Within HSE03, the (11-20) surface of B2PSb (space group P3m1) (5.2 Å film) is found to have a workfunction of 5.47 eV. Within LDA, a freestanding sheet of PbSe (space group No. 63) (layer count 4) is found to have an ionization energy of 4.57 eV. Within BLYP, the (110) surface of NTi (slab thickness = 9.0 Å) is found to have a DOS within ~0.2 eV of EF of 0.432 states/eV per atom. Within PBEsol, a neutral N vacancy (site 3 of 4) in Ti8N5 (space group P-4m2) (26-atom cell, Ti-rich) is found to have an E_form of 0.27 eV. A neutral Lu vacancy in zircon-type LuPO4 (space group I41/amd) (36-atom cell) was studied in PBEsol, where its total magnetization of the cell equals 3 Bohr magnetons and its maximum local spin moment equals 0.309 Bohr magnetons. A freestanding sheet of Sb2Se2Te (space group No. 160) (layer count 2) was studied in HSE06, where its calculated min. direct gap equals 0.588 eV. A sheet of CrNbSe4 was studied in PBEsol, where its unit-cell edge length a equals 3.416 Å, its lattice parameter b equals 5.788 Å, its mean distance to the closest neighbouring atom equals 2.491 Å, its z_max − z_min of the atomic positions equals 3.261 Å and its average distance between Se and its 3 nearest neighbours equals 2.524 Å. Within PET-OMat-S+D3(BJ) (machine-learned potential), a freestanding sheet of ordered In0.5Ga0.5Se (space group No. 6) (layer count 2) is found to have a cleavage energy Ecl of 0.32 J m⁻². ordered Sn0.5Si0.5O2 (space group No. 65) was studied in HSE06@PBE, where its calculated min. direct gap equals 3.726 eV. Within PW91, a freestanding sheet of ordered W0.5Mo0.5Se0.5Te1.5 (space group No. 12) (layer count 2) is found to have an ionization energy of 4.52 eV. Within PBEsol, ClK is found to have a V/N of 30.1 A^3/atom. In the lab, ClK (Fm-3m) shows a volume of 31.15 Å³/atom (diffraction). A neutral nitrogen-site vacancy (VN) (next to 1 Ga and 3 In) in ordered In0.5Ga0.25Al0.25N (space group No. 6) (periodic cell with 32 atoms) was studied in PBE, where its average displacement of first-nearest-neighbor atoms away from the defect site equals -0.080 Å and its maximum host-atom displacement equals 0.196 Å. Within r2SCAN+rVV10, the (110) surface of CoFeMnNi (space group No. 25) (slab thickness = 4.0 Å) is found to have a total magnetic moment per atom of 2.35 μB/atom. Within MACE-MPA-0 (machine-learned potential), a neutral Ge-on-Ga antisite in Li2Ga2SiGe (space group P-4m2) (24-atom cell, from the pure elements) is found to have an E_form of 0.46 eV. CdO (space group No. 225) was studied in PBEsol, where its Voigt–Reuss–Hill shear modulus equals 49.12 GPa, its Young's modulus E in the Hill approximation equals 132.5 GPa, its elastic tensor component C11 equals 217.6 GPa, its elastic tensor component C12 equals 110.5 GPa, its elastic tensor component C44 equals 46.40 GPa and its Poisson's ratio (Hill) equals 0.349. Within PBEsol, a hafnium-for-indium substitution (HfIn) in Ga5In2P7 (space group No. 44) (1 out of 4) is found to have a ΔE_sub of 0.16 eV. An antimony-for-sulfur substitution (SbS) (site 1 of 2) in ordered HgS0.5Se0.5 (space group No. 156) (1 out of 8) was studied in MACE-MPA-0 (machine-learned potential), where its ΔE_sub equals 0.86 eV. A niobium-for-zirconium substitution (NbZr) in ordered Hf0.5Zr0.5 (space group No. 187) (1-in-18 doping, with +2% equibiaxial strain parallel to (0001)) was studied in PBEsol, where its unit-cell edge length a equals 3.232 Å, its c equals 4.974 Å, its average distance from the dopant site to its 12 nearest neighbors equals 3.138 Å and its ΔV/V (per-atom volumes) equals -0.382 %. A neutral titanium-on-strontium antisite (TiSr) in ordered SrHf0.5Ti0.5O3 (space group No. 87) (periodic cell with 30 atoms) was studied in PBEsol (remark: doubtful: the moment doesn't fit the electron count, so bands are partly filled on this k-mesh), where its total magnetization of the cell equals 1.881 Bohr magnetons and its maximum local spin moment equals 0.904 Bohr magnetons. ordered InP0.5As0.25Sb0.25 (space group No. 25) was studied in PBEsol (remark: doubtful), where its Voigt–Reuss–Hill shear modulus equals 26.56 GPa, its Young's modulus E in the Hill approximation equals 68.88 GPa, its Poisson's ratio (Hill) equals 0.296, its HV (empirical estimate) equals 4.011 GPa, its polycrystalline longitudinal sound velocity equals 4.171 km/s and its transverse acoustic velocity vT in polycrystalline form equals 2.243 km/s. The (10-10) surface of GaN (slab thickness = 11.2 Å) was studied in MACE-MPA-0 (machine-learned potential), where its specific surface energy equals 1.50 J m⁻². Zn substituting for Cu in NaCu2 (space group Fd-3m) (1 in 16) was studied in PBEsol, where its DOS within ~0.4 eV of EF equals 0.288 states/eV per atom. Within r2SCAN, Ba substituting for Rb in RbAu (space group Pm-3m) (3.7% Ba) is found to have a unit-cell edge length a of 4.094 Å, an average distance from the dopant site to its 8 nearest neighbors of 3.325 Å and a ΔV/V (per-atom volumes) of -0.419 %. A neutral phosphorus-on-gallium antisite (PGa) (site 4 of 5) in Ga5InP5Sb (space group No. 156) (36 atoms per supercell, pure elements as reference) was studied in LDA (remark: doubtful), where its E_form equals 2.39 eV.